Computed values

DFT (PBEsol) predicts that Fe2 Ga1 (Cmmm) (under 12 GPa) has a lattice parameter a of 3.960 Å, a cell parameter along the b axis of 6.866 Å, a c-axis lattice parameter of 2.455 Å, a ρ of 9.027 g cm⁻³, an average nearest-neighbor distance of 2.340 Å and a smallest first-neighbour distance of gallium of 2.455 Å. GLLB-SC gives C6 Ge1 Si5 (Cm) a computed direct band gap of 2.735 eV. PBE+D3(BJ) gives Cd2 I6 Pb1 (R3m) a heat of formation of -0.88 eV atom⁻¹. When unstrained NiAl2O4 (spinel, Fd-3m) is measured, the density is 4.52 g/cm³ (X-ray density). DFT (PBEsol) predicts that NiAl2O4 (Fd-3m) (+0.75% uniaxial strain along [110]) has a ρ of 4.457 g cm⁻³, an average nearest-neighbor distance of 1.915 Å, a smallest first-neighbour distance of oxygen of 1.910 Å, a largest O–ligand distance in the first coordination shell of 1.942 Å and a strain averaged over the two transverse directions of -0.290 %. DFT (r2SCAN) gives GeTiO4 (F-43m) (remark: doubtful) a reciprocal of the direction-averaged inverse hole effective mass of 2.286 mₑ. rSCAN gives w-BN (remark: doubtful: it includes the strain energy of another functional's geometry) an energy relative to the P63/mmc phase of 69.57 meV atom⁻¹. In the lab, Ga0.75Al0.25N (alloy, P63mc) shows a band gap of 3.95 eV (film, 106 nm, 300 K, spectroscopic ellipsometry). HSE06@PBE predicts that ordered Ga0.75Al0.25N (P3m1) (under uniaxial strain of -0.75% in the [0001] direction) has a computed direct band gap of 3.478 eV. DFT (PBE) gives Cd6 Se7 Sn1 (I4/mmm) (using the Pb6SnSe7 cell parameters) an average nearest-neighbor distance of 2.774 Å and an average nearest-neighbor distance at the 6-coordinate Cd site of 3.112 Å. PBE+D3 predicts that C1 K6 Te1 (P-6m2) (using the K6CSe cell parameters) has a computed E_gap of 0.00 eV. MACE-MPA-0 (machine-learned potential) predicts that Zn3Sb2O8 (C2/c) has a bulk modulus B of 35 GPa. DFT (PBE) gives CdHgBe2S4 (P3m1) a heat of formation of -0.59 eV atom⁻¹. DFT (PBE) gives ordered GaP0.5As0.25Sb0.25 (Cm) (remark: doubtful: it includes the strain energy of another functional's geometry) a heat of formation of -0.28 eV atom⁻¹. PW91 predicts that O3 Pb1 Zr1 (P4mm) ((001) biaxial strain, ε = -2%) has a computed direct band gap of 2.879 eV. DFT (PBEsol) gives Ba1 Mn1 O3 (R3m) ((0001) biaxial strain, ε = +4.5%) (remark: doubtful) an effective mass of electrons of 3.04 mₑ. DFT (r2SCAN) predicts that ordered CdS0.8Se0.2 (Cm) has an average nearest-neighbor distance at the 4-coordinate Cd site of 2.570 Å. MS2 predicts that a free-standing 2D crystal of Mo3 Nb2 S12 V1 (under an in-plane biaxial strain of +3%) has a DOS within ~0.2 eV of EF of 0.380 states/eV per atom.